DFT results

Experimentally, HfSiO4 (amorphous) has a band gap of 6.0 eV. r²SCANh predicts that HfSiO4 (space group No. 65) has a computed band gap of 3.3 eV.
Measurements on unstrained SiO2 (P41212) find an electronic permittivity of 2.2 (along c). Measurements on unstrained SiO2 (α-cristobalite, P41212) find a refractive index of 1.484 (at 589.2 nm). DFT-PBE predicts that α-cristobalite SiO2 (space group P41212) (-1% uniaxial strain along [110]) has a lowest optical phonon at the zone centre (negative if imaginary) of 35.11 cm⁻¹, a mean electronic relative permittivity of 2.232 and a long-wavelength refractive index (mean over directions) of 1.494.
Experimentally, unstrained V2O5 (Pmmn) has a band gap of 2.23 eV. DFT-PBE predicts that alpha-V2O5 (space group No. 59) (under biaxial strain of +0.5% in the (100) plane) has a computed band gap of 1.9 eV.
DFT-PBE gives MgHfAs2 (space group No. 166) a density of states within about 0.2 eV of the Fermi level of 0.186 states/eV per atom and a mean Fermi velocity of 5.724 10⁵ m/s.
DFT-PBEsol predicts that Ag2CoSn (space group P4/nmm) (+1.2% shear strain between [001] and [110]) has a density of states within about 0.2 eV of the Fermi level of 0.468 states/eV per atom, an energy relative to the unstrained cell of 0.225 meV/atom and a shear stress of 0.405 GPa.
DFT-HSE06 predicts that ordered In0.75Al0.25Sb (space group No. 156) has a computed smallest direct gap of 0.592 eV.
PBEsol+SOC predicts that ordered Sn0.5Ge0.5Se (space group No. 166) (under biaxial strain of -0.5% in the (0001) plane) (remark: doubtful: the gap is so narrow that the bands may be crossed or inverted) has a computed smallest direct gap of 0.154 eV.
DFT-PBEsol gives Hf3Ta2Al3 (space group No. 193) a volume of 18 Å³/atom.
DFT-r2SCAN predicts that Pb4CI4 (space group No. 139) (at the lattice parameters of Ca4CI4) has a mean distance to the nearest neighbour of 2.949 Å and a mean distance from the Pb site to its first shell of neighbours of 2.667 Å.
DFT-r2SCAN gives an ultrathin sheet of SnZrS2Se2 a mean distance to the nearest neighbour of 2.623 Å, a height between the outermost atoms of 3.234 Å, a lattice constant a of 3.747 Å, a lattice constant b of 6.523 Å and a mean distance from the Zr site to its 6 nearest neighbours of 2.664 Å.
DFT-PBE predicts that ScCu2InO4 (space group No. 10) (under biaxial strain of +0.5% in the (001) plane) has a longest distance from In to its first shell of neighbours of 2.236 Å and a strain normal to the (001) plane of -0.303 %.
DFT-PBEsol gives TiVSi2 (space group No. 65) a density of states at the Fermi level of 0.659 states/eV per atom and a mean Fermi velocity of 3.292 10⁵ m/s.